compound & symmetry & case & functional & remark & result & measured \\
\hline
sulvanite (VCu3S4) & - & - & revTPSS & without LO-TO splitting & ω_max(Γ) 444 cm⁻¹ & - \\
lawrencite (FeCl2) & - & - & r²SCAN+U+rVV10 & in its own antiferromagnetic order & total magnetic moment per atom 0.00 Bohr magnetons per atom & saturation moment per atom = 1.467 μB (single crystal, in a saturating field, 4.2 K, saturation magnetisation above the metamagnetic transition) \\
Fe-Ga compound FeGa3 & P4_2/mnm, No. 136 & r2SCAN-optimized structure & LC-ωPBE & - & calculated direct gap Eg^dir 5.55 eV & - \\
AgAsSe2 & R-3m, No. 166 & r2SCAN-optimized structure & CAM-B3LYP & - & calculated energy band gap 2.46 eV & AgAsSe2 (rocksalt (B1), Fm-3m): band gap = 0.9 eV \\
indium chloride InCl3 & C2/m, No. 12 & - & r²SCAN+rVV10 & - & E_f -1.46 eV per atom & formation enthalpy = -537 kJ/mol, or -1.39 eV/atom (298 K) \\
tetragonal TiPbO3 & P4mm, No. 99 & - & LAK & - & E_f -2.61 eV per atom & formation enthalpy = -286.5 kcal/mol (distorted CaTiO3 type, 298 K) \\
MnSO4 & Cmcm, No. 63 & - & HSE06+D3 & D3 may have made this false & calculated energy band gap 6.07 eV & - \\
Ba6SbB3S12 & P21/c & - & DFT-LDA & - & cell parameter a 12.616 Å; b lattice parameter 20.666 Å; length of lattice vector c 8.158 Å; β angle 101.36 degrees & - \\
gadolinium gallium garnet (Ga5Gd3O12) & - & r2SCAN-optimized structure & LC-ωPBE & - & calculated energy band gap 10.63 eV & band gap = 5.66 eV (single crystal, spectroscopic ellipsometry and transmittance) \\
cubic CaTiO3 & Pm-3m & - & r²SCANh & - & calculated energy band gap 3.18 eV & CaTiO3 (Pnma): band gap = 3.49 eV \\
KAsSe2 & Cc, No. 9 & - & HSE06 hybrid DFT & - & cell parameter a 7.867 Å; b lattice parameter 11.195 Å; length of lattice vector c 12.731 Å; β angle 106.76 degrees & - \\
PdI2O6 & Pbca, No. 61 & - & r²SCAN0 & - & volume 15.0 Å³ per atom & volume = 14.76 Å³/atom (293 K, diffraction) \\
CsCl-type IrZr & - & - & DFT (PBEsol) & - & E_f -0.76 eV per atom & - \\
Gd-Ag compound GdAg2 & I4/mmm, No. 139 & - & r²SCAN+D4 & - & volume 21.5 Å³ per atom & volume = 21.84 Å³/atom (diffraction) \\
diaspore (AlO2H) & - & - & vdW-DF-cx & - & cell parameter a 9.448 Å; b lattice parameter 2.854 Å; length of lattice vector c 4.388 Å & a = 9.421, b = 2.845, c = 4.401 Å (diffraction, on the paper's own axes) \\
dhcp La & P63/mmc & - & PBE+D3 & - & volume 34.3 Å³ per atom & volume = 37.42 Å³/atom (diffraction) \\